Computed values

When ceria (CeO2) (under +4.5% shear between [110] and [001]) is calculated with PBE0, the calculated smallest direct gap is 4.360 eV. In the lab, unstrained CeO2 (cubic fluorite, Fm-3m) shows a smallest direct gap of 3.27 eV (powder, UV-vis absorption).
We ran DFT (r2SCAN) on Hg2GeSe4 (Ama2, No. 40) and found that its calculated band gap is 0.0 eV. As measured, Hg2GeSe4 (low-temperature tetragonal, I-4) has a band gap of 1.17 eV.